{"formula": "Cu2Bi4Te", "sg": "R-3m, No. 166", "xc": "r2SCAN+rVV10", "shear modulus G [GPa]": 14, "tensile modulus [GPa]": 38}
{"formula": "(H3O)PbFe5(HSO4)6(SO4)6", "sg": "P1, No. 1", "xc": "r2SCAN+U+rVV10", "formation energy from the elements [eV atom⁻¹]": -1.45}
{"formula": "BaH2", "sg": "Fm-3m, No. 225", "xc": "HSE06 with spin-orbit coupling where it matters, at 300 K", "HSE06 density-of-states hole mass m_dh [m₀]": 0.43}
{"formula": "normal spinel Mg2TiO4", "lab value": "formation enthalpy = -2164 kJ/mol, or -3.2041 eV/atom (298 K)", "xc": "HSE", "formation energy from the elements [eV atom⁻¹]": -3.01}
{"formula": "Cs3Li2GeAs3", "sg": "C2/m", "xc": "rev-vdW-DF2", "mean atomic volume [A^3/atom]": 29.3}
{"formula": "Mg2Ge", "sg": "Pnma, No. 62", "lab value": "Mg2Ge (Fm-3m): formation enthalpy = -120 kJ/mol (most negative of the published measurements)", "xc": "r²SCAN", "formation energy from the elements [eV atom⁻¹]": -0.26}
{"formula": "MgFe5O9(012) slab", "sg": "P-1, No. 2", "case": "on: anion", "xc": "r2SCAN+U", "E_ads(H) on an anion [eV]": -2.32}
{"formula": "Sr2Si3O8", "sg": "P21/c", "xc": "r²SCAN", "bulk elastic modulus [GPa]": 68}